First-principles data

We ran rigid-ion Morse (force field) on NiTiO3 [R-3] and found that its V/N is 10.5 Å³/atom.
When rhombohedral In2Tl2Al3Sb7 [#160] is calculated with DFT-PBEsol, the V/N is 32.8 Å³/atom.
As measured, LaIrSi (P213) at ambient pressure has a volume of 21.47 Å³/atom (diffraction). When cubic LaIrSi [#198] (under 2 GPa) is calculated with PET-OMat-S (machine-learned potential), the V/N is 21.9 Å³/atom.
When monoclinic Ge3S4Te2 [#12] is calculated with rVV10, the V/N is 25.5 Å³/atom.
When tetragonal Hf5Hg4Al [#123] is calculated with DFT-r2SCAN, the V/N is 20.1 Å³/atom.
When orthorhombic MnFe4Pt3Ni4 [#47] is calculated with DFT-PBEsol, the V/N is 12.2 Å³/atom.
When TaCoGe2 [P4/nmm] is calculated with DFT-HSE06, the V/N is 14.4 Å³/atom.
When orthorhombic Tl3Na6SbAs2O12 [#23] is calculated with DFT-r2SCAN, the V/N is 15.9 Å³/atom.
When rhombohedral Ag4Sn [#166] is calculated with DFT-r2SCAN, the V/N is 19.1 Å³/atom.
When tetragonal Sc4TaCd5 [#123] is calculated with TM (remark: doubtful: the cell isn't fully relaxed), the V/N is 20.7 Å³/atom.
When tetragonal Ir3Si [#140] ((110) biaxial strain, ε = -3%) is calculated with DFT-r2SCAN, the V/N is 13.3 Å³/atom.
When BaCaBiF [P4/nmm] is calculated with PET-MAD-S 1.6 (machine-learned potential), the V/N is 30.5 Å³/atom.